Computed values

Co1 O2 Se2 Sr2 Zn1 (space group #156) | SevenNet-0 (machine-learned potential) (remark: not the ground state; without LO-TO splitting) | highest zone-center phonon 510 cm-1
B1 V1 (space group #62) | r2SCAN meta-GGA (remark: without LO-TO splitting) | highest zone-center phonon 794 cm-1
Mg2Zn3CdSe2Te4 (space group C2) | DFT (PBEsol) (remark: without LO-TO splitting) | highest zone-center phonon 282 cm-1
Ge1 Hf2 (space group #140) | rev-vdW-DF2 (remark: without LO-TO splitting) | highest zone-center phonon 249 cm-1
B4PAsSb2 (space group R3m), -0.5% uniaxial strain along [11-20] | HSE06 hybrid DFT (remark: without LO-TO splitting) | highest zone-center phonon 781 cm-1
Ba3 La4 O9 (space group #148) | DFT (PBEsol) (remark: without LO-TO splitting) | highest zone-center phonon 630 cm-1
O1 Sr1 (space group #136) | WC (remark: without LO-TO splitting) | highest zone-center phonon 440 cm-1 [experimental value: O1 Sr1 (Fm-3m): highest zone-centre phonon = 224.2 cm⁻¹ (TO mode)]
Cu1 Sn1 Ti1 (space group #186) | r2SCAN meta-GGA (remark: without LO-TO splitting) | highest zone-center phonon 236 cm-1
Ag1 Au2 Sn1 (space group #119) | MACE-MPA-0 (machine-learned potential) (remark: without LO-TO splitting) | highest zone-center phonon 118 cm-1
As4 B5 N1 (space group #44) | DFT (PBEsol) (remark: without LO-TO splitting) | highest zone-center phonon 920 cm-1
La1 Mg1 Pd2 (space group #123) | WC (remark: without LO-TO splitting) | highest zone-center phonon 266 cm-1
N1 Zn1 Zr2 (space group #166) | DFT (PBEsol) (remark: without LO-TO splitting) | highest zone-center phonon 526 cm-1
As2 Cd1 Sn1 (space group #115) | r2SCAN meta-GGA (remark: without LO-TO splitting) | highest zone-center phonon 225 cm-1
Hf4InAl (space group P-6m2) | PET-OMat-S (machine-learned potential) (remark: without LO-TO splitting) | highest zone-center phonon 267 cm-1
Mg2Cd3Se5 (space group R-3m), +3.6% shear strain between [1-100] and [11-20] | PET-OMAD-S (machine-learned potential) (remark: without LO-TO splitting) | highest zone-center phonon 279 cm-1
Sb2AlP2As (space group P-3m1) | DFT (PBEsol) (remark: without LO-TO splitting) | highest zone-center phonon 250 cm-1
Al1 B2 N4 Sc1 (space group #6) | DFT (PBEsol) (remark: without LO-TO splitting) | highest zone-center phonon 1062 cm-1
Au2CuAl (space group Cmmm) | PET-OMat-S (machine-learned potential) (remark: without LO-TO splitting) | highest zone-center phonon 210 cm-1
La2NiP2 (space group I4/mmm), +3% biaxial strain in the (100) plane, other dimensions held | HSE06 hybrid DFT (remark: without LO-TO splitting) | highest zone-center phonon 359 cm-1
Ba1 Ge1 Si2 Zn1 (space group #119) | DFT (PBEsol) (remark: without LO-TO splitting) | highest zone-center phonon 374 cm-1
Al1 Ga1 Ni1 Ru1 (space group #47) | HSE06 hybrid DFT (remark: without LO-TO splitting) | highest zone-center phonon 370 cm-1
Ca2 S1 Se1 (space group #166), +1.5% biaxial strain in the (0001) plane, other dimensions held | DFT (PBEsol) (remark: without LO-TO splitting) | highest zone-center phonon 256 cm-1
Cd1 K2 O4 Zr1 (space group #82) | DFT (PBEsol) (remark: without LO-TO splitting) | highest zone-center phonon 710 cm-1
2H-AgAlO2, -1.5% biaxial strain in the (11-20) plane | r2SCAN meta-GGA (remark: without LO-TO splitting) | highest zone-center phonon 829 cm-1 [experimental value: unstrained AgAlO2 (3-layer polytype, R-3m): highest zone-centre phonon = 711 cm⁻¹ (powder, Raman)]